First-principles data

Within PBEsol, Ta2V5 in I4/mmm (on the lattice of Ta2Nb5) is found to have a lowest optical phonon at the zone centre (negative if imaginary) of 31.43 cm⁻¹.
Within PET-OMAD-S (machine-learned potential), intermetallic SrMg$_2$Ag$_4$ in I4/mmm is found to have an elastic constant C44 of 20.47 GPa, a Poisson's ratio (Hill average) of 0.306, a longitudinal speed of sound in a polycrystal of 3.674 km/s, a transverse speed of sound in a polycrystal of 1.944 km/s and an elastic Debye temperature of 236.0 K.
Within PBEsol, As1 H1 Na2 in I4mm (remark: doubtful; without LO-TO splitting) is found to have a highest zone-center phonon of 1955 cm-1.
Ag$_3$Si (silver silicide) in Cmmm was studied in PBEsol, where its density of states within about 0.2 eV of the Fermi level equals 0.315 states/eV per atom, its shear modulus (Hill average) equals 25.29 GPa, its Young's modulus (Hill average) equals 70.78 GPa, its Drude plasma energy (mean over directions) equals 7.599 eV, its resistivity times mean free path, ρλ (mean over directions) equals 9.443 10⁻¹⁶ Ω m² and its Poisson's ratio (Hill average) equals 0.399.
InMnGaF$_6$ (indium manganese gallium fluoride) in P312 (+1.5% (0001) biaxial strain) was studied in r2SCAN, where its volume equals 16.6 Å³/atom.
Within HSE06+BSE, Ba$_2$AlTaO$_6$ (barium aluminum tantalum oxide) in Fm$\bar{3}$m is found to have a binding energy of the lowest direct exciton of 0.766 eV and a refractive index at 589 nm with excitons of 2.205.
Within MACE-MPA-0+D3(BJ) (machine-learned potential), GaSBr in Pmn21 is found to have a bulk modulus of 17 GPa.
F1 N1 Pb1 Sn1 Sr6 in F$\bar{4}$3m (at the lattice parameters of Ca$_6$SnPbNF) was studied in r2SCAN, where its lowest optical phonon at the zone centre (negative if imaginary) equals 34.97 cm⁻¹.
ordered In$_{0.25}$Al$_{0.75}$Sb in P3m1 (+3% (11$\bar{2}$0) biaxial strain) was studied in HSE06, where its theoretical smallest direct gap equals 0.881 eV, its energy relative to the unstrained cell equals 18.47 meV/atom and its mean in-plane stress, positive in tension equals 3.116 GPa.
Within optB88-vdW, Sc$_2$MoC$_2$ (scandium molybdenum carbide) in C2/c (remark: doubtful: it includes the strain energy of another functional's geometry) is found to have a formation energy of -0.61 eV/atom.
Within HSE06, Y2AlInO6 in Cm (-2% biaxial strain in the (100) plane) is found to have a longest distance from O to its first shell of neighbours of 2.329 Å and a strain normal to the (100) plane of 1.973 %.
Within r2SCAN, rock salt BaO (-2.4% (001) biaxial strain) is found to have a lowest optical phonon at the zone centre (negative if imaginary) of -62.69 cm⁻¹, a mean electronic relative permittivity of 3.901, a long-wavelength refractive index (mean over directions) of 1.975 and a birefringence (extraordinary less ordinary index) of -0.028. When unstrained BaO (Fm-3m) is measured, the electronic permittivity is 3.83 and the refractive index is 1.98 (at 589 nm, made by fusion).
ordered Mg$_{0.25}$Cd$_{0.25}$Zn$_{0.5}$Te in P$\bar{4}$m2 was studied in PET-OMat-S (machine-learned potential), where its shear modulus (Hill average) equals 16.69 GPa, its Young's modulus (Hill average) equals 43.70 GPa, its elastic constant C11 equals 63.98 GPa, its elastic constant C12 equals 18.41 GPa, its elastic constant C13 equals 31.29 GPa and its elastic constant C33 equals 53.68 GPa.
Within HISS, La5ScIn2N2 in I4/mmm is found to have a density of states within about 0.4 eV of the Fermi level of 0.383 states/eV per atom, a shear modulus (Hill average) of 51.40 GPa, a Young's modulus (Hill average) of 126.4 GPa, a highest zone-centre vibration of the computed cell of 430.9 cm⁻¹, a Poisson's ratio (Hill average) of 0.229 and a longitudinal speed of sound in a polycrystal of 4.747 km/s.
Cs1 Cu3 S1 Se1 in P3m1 was studied in MS0 (remark: doubtful), where its electron effective mass equals 0.54 m_e.
ordered Hf$_{0.25}$Zr$_{0.75}$N in Pm$\bar{3}$m was studied in PBEsol, where its Poisson's ratio (Hill average) equals 0.250, its longitudinal speed of sound in a polycrystal equals 7.396 km/s, its transverse speed of sound in a polycrystal equals 4.269 km/s and its elastic Debye temperature equals 621.7 K.
Within HSE06, intermetallic TaIrPtZn in I$\bar{4}$m2 is found to have a volume of 14.9 Å³/atom.
intermetallic AgSn$_2$ in Fm$\bar{3}$m (-0.8% (111) biaxial strain) was studied in HSE06 (remark: doubtful), where its density of states within about 0.2 eV of the Fermi level equals 0.487 states/eV per atom and its mean Fermi velocity equals 11.24 10⁵ m/s.
Within rVV10, P1 Sb1 in P$\bar{3}$m1 is found to have a volume of 28.5 Å³/atom.
intermetallic ScLa$_2$Ga$_3$ in P4/mmm was studied in HSE06, where its lowest optical phonon at the zone centre (negative if imaginary) equals 71.42 cm⁻¹.
SrAl$_2$SnO$_6$ (strontium aluminum tin oxide) in R$\bar{3}$ was studied in r2SCAN, where its volume equals 13.3 Å³/atom.
SrIr2In2 in I4/mmm was studied in r²SCAN+rVV10, where its density of states within about 0.2 eV of the Fermi level equals 0.427 states/eV per atom.
Within HISS, Cs$_2$KInBr$_4$ (cesium potassium indium bromide) in P2/m is found to have a theoretical smallest direct gap of 4.197 eV.
intermetallic Mo$_3$Cu$_2$Al in P4/mmm was studied in HSE06, where its density of states within about 0.2 eV of the Fermi level equals 0.364 states/eV per atom.